compound  space group  case  method  result  observed
ZrRh4Al3  R-3m  -  r²SCAN  bare Drude plasma energy 3.76 eV; minimum unscreened ħω_p over polarizations 3.19 eV; lowest bulk plasmon energy 18.86 eV; solar absorptivity of the opaque material 51 %; light transmittance τ_v of a 10 nm layer 28 %; spectral width of the hyperbolic regime 0.00 eV  -
Ag3Pd2La2  C2/m  -  r²SCAN  atomic volume 22.1 Å3/atom  -
Rh4Ce5  Pnma  -  r²SCAN  atomic volume 23.1 Å3/atom  volume = 23.33 Å³/atom (diffraction)
Sn8Ba2Sb  P-1  -  r²SCAN  plasma energy ħω_p 3.49 eV; RMS Fermi velocity 5.86 ×10⁵ m/s; ρλ 26.0 ×10⁻¹⁶ Ω m²; ħω_p,min 2.76 eV; ω_p,max 4.26 eV; resistivity–mean free path product along the best axis 18.6 ×10⁻¹⁶ Ω m²  -
Li6Te2S  I4/mmm  -  r²SCAN  bandgap (r2SCAN, SOC not included) 2.96 eV  -
LiCePa2Se4  P2/m  -  r²SCAN  magnetic moment per atom 0.35 Bohr magnetons per atom  -
Ba2PbWO6  C2/m  -  r2SCAN with spin–orbit coupling  valence-band spin-splitting energy 0.00 meV; spin-splitting coefficient α_VB 0.00 eV Å; energy separation of the spin-split conduction bands 0.00 meV; spin-splitting strength α in the conduction band 0.00 eV Å  -
RhAu3Zn7  Cmcm  -  r²SCAN  resistivity–mean free path product along the worst axis 15.3 ×10⁻¹⁶ Ω m²  -
MgBaAsF  P4/nmm  -  HSE06  calculated band gap E_g 2.20 eV  -
SrLa2RhO6  P21/c  -  r²SCAN  average net Bader charge per Sr atom 1.55 e; average net Bader charge per La atom 2.13 e; average net Bader charge per Rh atom 1.62 e; average net Bader charge per O atom -1.24 e  -
C14H10N2O  P-1  -  r2SCAN+rVV10 shifted to the HSE06 gap  direct-transition absorption onset at α = 1 × 10⁴ cm⁻¹ 3.69 eV; calculated offset of the absorption onset above the band gap 0.03 eV; direct-transition absorption onset at α = 10 × 10⁴ cm⁻¹ 3.71 eV; absorption coefficient at 589 nm from direct transitions 0.00 per μm; photovoltaic efficiency limit of a 0.5 μm film from direct optical transitions 0.6 %  -
Sn2Ni4LaCa  P-6m2  -  r²SCAN  density of states at the Fermi level with spin-orbit coupling 0.62 per eV per atom  -
calcite LuBO3  R-3c  -  r²SCAN  distance to the convex hull 13 meV per atom; E_coh 7.13 eV atom⁻¹; calculated density 6.89 g cm⁻³  LuBO3 (phase not stated): density = 6.9 g/cm³
ReEuO4  Cmcm  Mössbauer hyperfine parameters of 151Eu  r²SCAN  δ(Eu) relative to EuF3 -5.5 mm/s  -
Mg8NiIr2  C2/m  -  r²SCAN  resistivity–mean free path product along the worst axis 15.6 ×10⁻¹⁶ Ω m²  -
SrZn2GeSi  I4mm  -  r²SCAN  optical dielectric constant (real part, 633 nm) 10; imaginary part of the dielectric constant at a wavelength of 633 nm 24  -
NpYK2O6  Fm-3m  -  r²SCAN  atomic volume 15.5 Å3/atom  -
ScFeAl5  P4/mmm  -  r²SCAN  rigidity modulus 74.3 GPa; E 178 GPa; Poisson's ratio 0.20; calculated density 3.43 g cm⁻³; modulus of hydrostatic compression 97.4 GPa; universal anisotropic index 0.17  -
SnPb2BaS4  Imma  -  r2SCAN+rVV10  average net Bader charge per Ba atom 1.44 e; average net Bader charge per Pb atom 1.04 e; average net Bader charge per Sn atom 1.04 e; average net Bader charge per S atom -1.14 e  -
CaLuCuSeS2  Cmcm  -  r²SCAN  m_h* (∥ a) 0.58 m_0; m*_h,∥c 0.88 m_0; hole effective mass along the b axis 8.9 m_0  -
MgTi3V5O16  P1  -  r2SCAN+U  average volume of magnesium atoms by Bader partitioning 4.5 Å^3; average volume of titanium atoms by Bader partitioning 7.0 Å^3; average volume of vanadium atoms by Bader partitioning 7.5 Å^3; average volume of oxygen atoms by Bader partitioning 13.2 Å^3  -
Fe4TaZr5  P4/mmm  -  r²SCAN  principal EFG component V_zz at the Ta site 8.97 ×10²¹ V/m²; tantalum electric field gradient (EFG) asymmetry parameter 0.00; unsigned quadrupole coupling constant (QCC) of Ta 688 MHz; highest zero-field quadrupole resonance frequency of the Ta nuclei 147 MHz  -
UCl2F2  C2/m  -  r2SCAN+rVV10  F 2p orbital occupancy per atom 5.3; centroid of the occupied F 2p PDOS (E_VBM = 0) -5.57 eV  -
Pt2RaO6  P-31m  -  r²SCAN  average volume of radium atoms by Bader partitioning 30.1 Å^3; average volume of platinum atoms by Bader partitioning 12.1 Å^3; average volume of oxygen atoms by Bader partitioning 14.6 Å^3  -
Fe2C3O9  R3  -  r2SCAN+U  average net Bader charge per Fe atom 2.00 e; average net Bader charge per C atom 2.40 e; average net Bader charge per O atom -1.24 e  -
Cr3CuO8  C2/m  -  r2SCAN with spin–orbit coupling  magnetocrystalline anisotropy coefficient 0.053 MJ/m³; E_MCA 0.047 meV per magnetic atom; spin magnetization μ₀M 0.24 T  -
InCuS2  P3m1  -  r²SCAN  density of states at the Fermi energy 0.10 per eV per atom  -
La4O4Te3  Amm2  -  r²SCAN  electron DOS effective mass 0.84 m_0; N_c at 300 K 1.9e+19 per cm³; energy separation to the next conduction band 0.78 eV; valence-band hole effective mass 0.32 m_0; hole DOS effective mass 3.6 m_0; VB effective density of states at 300 K 1.7e+20 per cm³  -
GaFeZr4  P4/mcc  -  r²SCAN  Zr 4d partial density of states at the Fermi level per eV per Zr atom 0.84; Fe 3d partial density of states at the Fermi level per eV per Fe atom 0.58; Ga 4s partial density of states at the Fermi level per eV per Ga atom 0.028; Ga 4p partial density of states at the Fermi level per eV per Ga atom 0.30  -
Rh3ZrY2  P-3m1  -  r²SCAN  resistivity–mean free path product along the worst axis 14.4 ×10⁻¹⁶ Ω m²  -
CuIr2Mg3Y3  P-62m  Mössbauer hyperfine parameters of 193Ir  r²SCAN  iridium isomer shift referenced to metallic iridium 2.15 mm/s  -
Ga2Be3Nb3  Cmcm  -  r²SCAN  plasma energy ħω_p 2.97 eV; RMS Fermi velocity 3.99 ×10⁵ m/s; ρλ 24.3 ×10⁻¹⁶ Ω m²; ħω_p,min 2.69 eV; ω_p,max 3.11 eV; resistivity–mean free path product along the best axis 20.8 ×10⁻¹⁶ Ω m²  -